First-principles data

1. wurtzite gallium monophosphide (P6₃mc): DFT (LDA) computed smallest direct gap 1.213 eV; vs observed: GaP (P63mc): band gap = 2.19 eV (nanostructure, film, 10 K, photoluminescence excitation)
2. ScInGaN3 (I4mm): SevenNet-l3i5 (machine-learned potential) volume 11.6 Å³ per atom
3. STaTe, 2D slab, biaxial strain ε∥ = +1%: DFT-PBE mean distance to the nearest neighbour 2.597 Å, height between the outermost atoms 3.305 Å, shortest distance from Ta to its first shell of neighbours 2.484 Å, longest distance from Ta to its first shell of neighbours 2.484 Å
4. cubic AuCl₆K₂Y (Fm3̄m), in the unit cell of K₂AuSbCl₆: DFT-r2SCAN hole mass (harmonic mean over directions) 0.849 m_e
5. hexagonal ordered Hf₀.₅Zr₀.₅N (P6̄m2), (0001) plane strained biaxially by +1.6%: DFT (LDA) lattice constant a 3.172 Å, lattice constant c 5.341 Å, density 10.62 g/cm³, mean distance to the nearest neighbour 2.261 Å, shortest distance from Zr to its first shell of neighbours 2.278 Å, longest distance from Zr to its first shell of neighbours 2.278 Å
6. monoclinic Al₂InN₆Sc₂Y (C2), -0.8% [010] uniaxial strain: DFT-PBE volume 11.3 Å³ per atom
7. PtS₂Se₂Zr, 2D slab, uniaxial Δa/a0 = +4.5% at fixed transverse dimensions, with a the shortest lattice vector: WC (remark: doubtful) ionization energy 5.96 eV
8. monoclinic AlGa₅P₆ (Pm), (001) plane strained biaxially by -1.5%: DFT-PBEsol lattice constant a 6.563 Å, lattice constant b 3.792 Å, lattice constant c 9.494 Å, density 3.946 g/cm³, mean distance to the nearest neighbour 2.334 Å, shortest distance from P to its first shell of neighbours 2.332 Å
9. rhombohedral ZnGeN₂ (zinc germanium dinitride) (R3m), at a pressure of 12 GPa: DFT-HSE06 computed smallest direct gap 0.723 eV; vs observed: ZnGeN2 (Pna21) at ambient pressure: band gap = 3.2 eV
10. cubic SnTe (stannous telluride) (F4̄3m): DFT-PBE (remark: doubtful: it includes the strain energy of another functional's geometry) energy relative to the Cmcm structure 234.0 meV/atom
11. Pb2SnHgTe4 (P4/mmm), +3% biaxial strain in the (110) plane: PET-MAD-S 1.6 (machine-learned potential) volume 34.7 Å³ per atom
12. SSeTi, 2D slab, in the unit cell of MoSSe: DFT-PBE mean distance to the nearest neighbour 2.444 Å, height between the outermost atoms 3.215 Å, mean distance from the Ti site to its 6 nearest neighbours 2.473 Å
13. trigonal ordered HgS₀.₂₅Se₀.₇₅ (P3m1), (0001) plane strained biaxially by -2.4%: PET-OMAD-S (machine-learned potential) volume 27.2 Å³ per atom
14. ZrWN (Cm): PET-MAD-S 1.6 (machine-learned potential) formation energy -0.82 eV per atom
15. cubic ordered NaBr₀.₂₅Cl₀.₇₅ (Pm3̄m), +4.5% (001) biaxial strain, out-of-plane dimension fixed: HSE06@PBE computed band gap 5.80 eV
16. PdAg3Au2Sn2 (Pm), -0.5% biaxial strain in the (010) plane: DFT-PBE volume 18.8 Å³ per atom
17. monoclinic C₄CrTi₂Zr (C2/m): DFT-PBEsol shortest distance from Ti to its first shell of neighbours 2.112 Å, longest distance from Ti to its first shell of neighbours 2.213 Å
18. monoclinic ordered Ga₀.₅Al₀.₅P (Cm), -1.2% [010] uniaxial strain: DFT-PBEsol volume 20.2 Å³ per atom
19. sapphire (aluminum(III) oxide), at a pressure of 9 GPa: rigid-ion Morse (force field) volume 8.1 Å³ per atom; vs observed: Al2O3 (R-3c) at ambient pressure: volume = 8.53 Å³/atom (diffraction)
20. In3GaS4 (I422): DFT-PBEsol volume 23.0 Å³ per atom
21. tetragonal C₈Si₅Zr₃ (P4̄), (100) plane strained biaxially by +1.5%: DFT (LDA) energy relative to the unstrained cell 3.598 meV/atom, mean in-plane stress, positive in tension 3.277 GPa
22. monoclinic ordered Hf₀.₂₅Ti₀.₇₅O₂ (Cm), +3.6% (001) biaxial strain, out-of-plane dimension fixed: DFT-r2SCAN computed band gap 2.44 eV
23. cubic CrGa₂Mn (Fm3̄m), shear strain of +2.25% between the [110] and [001] directions: DFT-PBEsol density of states within about 0.2 eV of the Fermi level 0.641 states/eV per atom, mean Fermi velocity 3.444 10⁵ m/s, spin polarisation near the Fermi level -54.60 %, largest spin moment on one atom 2.067 μB
24. TaRhCo2 (P4/mmm): PET-OMat-S (machine-learned potential) shear modulus (Hill average) 134.6 GPa, Young's modulus (Hill average) 340.1 GPa, elastic constant C11 367.7 GPa, elastic constant C12 196.7 GPa, elastic constant C13 172.5 GPa, elastic constant C33 344.5 GPa
25. SrFeCO2 (P4/mmm), -0.75% uniaxial strain along [001]: r2SCAN+rVV10 magnetic moment 0.37 μB per atom
26. tetragonal AsLi₂O₆Ta (P4/m): DFT-PBE lowest optical phonon at the zone centre (negative if imaginary) -211.4 cm⁻¹
27. GeSi5C6 (P3m1), on the lattice of SnSi5C6: GFN1-xTB (tight binding) electron effective mass 0.67 electron masses
28. trigonal IMgPZn (P3m1): HSE06@PBE computed band gap 1.73 eV
29. monoclinic C₆Ta₂VW₃ (Cm), (010) plane strained biaxially by -1%: DFT-r2SCAN lattice constant a 5.839 Å, lattice constant b 5.671 Å, lattice constant c 7.723 Å, density 13.71 g/cm³, mean distance to the nearest neighbour 2.178 Å, shortest distance from V to its first shell of neighbours 2.143 Å
30. hexagonal CdN₂Si (P6̄m2), in the unit cell of ZnSiN₂: PBE+D3+SOC density of states within about 0.2 eV of the Fermi level 0.351 states/eV per atom, mean Fermi velocity 5.488 10⁵ m/s
31. Ga₆SSe₅, 2D slab: DFT (LDA) electron effective mass 0.16 electron masses
32. Si4C3Ge (Pmm2): DFT (LDA) volume 13.3 Å³ per atom